Compound	Space group	System	Theory	Cell volume per atom [Å3/atom]	lab value
Hf2NiCu	Amm2	-0.5% (001) biaxial strain	PBEsol	16.0	-
Ga2AlNAs2	Imm2	-	PBE+D4	18.2	-
Ca2Hg2CSe	P-6	-	PET-OMat-S (machine-learned potential)	22.4	-
ScYLu2O6	R32	-	PBE	14.0	-
MnTe	P6_3/mmc	pressure: 4 GPa	LDA	16.6	MnTe (Fm-3m) at ambient pressure: volume 26.73 Å³/atom (diffraction)
CuAu-ordered AlGaAs2	P-4m2	-	GFN1-xTB (tight binding)	22.8	-
monoclinic Cu6Sn5	-	-3% (001) biaxial strain	LDA	16.3	unstrained Cu6Sn5 (C2/c): volume 17.78 Å³/atom (diffraction)
W2Mo2S3Te5	Pm	-0.75% uniaxial strain along [100]	optB88-vdW	24.2	-
Ni4MgGe	P-6m2	-	PBEsol	11.7	-
NiRu3Si8	Pm-3m	-	PET-OMat-S (machine-learned potential)	14.8	-
Si2N2O	Cmc21	+1.5% biaxial strain in the (010) plane	PET-OMat-S+D3(BJ) (machine-learned potential)	12.2	unstrained Si2N2O (Cmc21): volume 11.70 Å³/atom (diffraction)
cubic perovskite SrSnO3	-	-	PBEsol	13.4	SrSnO3 (Pnma): volume 13.07 Å³/atom (diffraction)
Ta3Nb3Si4	Amm2	-1.6% (001) biaxial strain	r²SCAN	15.5	-
Os2P2NCl	Pc	-0.75% uniaxial strain along [010]	LDA	13.6	-
K2NiF4-type Sr2TiO4	-	+2% (110) biaxial strain	PBEsol	13.8	unstrained Sr2TiO4 (I4/mmm): volume 13.58 Å³/atom (diffraction)
AgNi2Sn	Fm-3m	-	PBE	14.8	-
SrPbBr4	P4/nmm	pressure: 4 GPa	r2SCAN+D3(BJ)	27.7	-
Al4SbP3	P-43m	uniaxially strained by +2% along [001]	GFN1-xTB (tight binding)	22.2	-
V6CN5	P2/m	-	PET-MAD-S 1.6 (machine-learned potential)	8.7	-
TlInZr2O6	Amm2	-	PBE	21.1	-
TaNb2VO10	Pm	uniaxially strained by -1% along [010]	r²SCAN	13.4	-
MnNi2SnS6	Cm	-	rev-vdW-DF2	17.0	-
Ge5SiN8	R-3m	+1% (10-10) biaxial strain	MACE-MPA-0 (machine-learned potential)	10.1	-
RbTl2Bi	Fm-3m	-	CHGNet 0.3.0 (machine-learned potential)	36.0	-
Ca2BiTaO6	I4/m	-	SevenNet-l3i5 (machine-learned potential)	14.4	-
Ba2ScNbO6	P4/mmm	-1% (001) biaxial strain	PBEsol	13.6	-
NaLaZrTiO6	P2/m	-	MACE-MPA-0 (machine-learned potential)	12.9	-
Ge4SSe3	P2_1	-	rev-vdW-DF2	22.8	-
AuCuSn2	Pnnm	-	PBEsol	20.5	-
MgZnO2	R3m	uniaxially strained by -1.2% along [11-20]	LDA	11.6	-
WMoN2	P-3m1	uniaxially strained by +3% along [1-100]	PBEsol	10.0	-
Ga	Cmce	+3.6% biaxial strain in the (100) plane	PBEsol	20.0	unstrained Ga (Cmce): volume 19.59 Å³/atom (diffraction)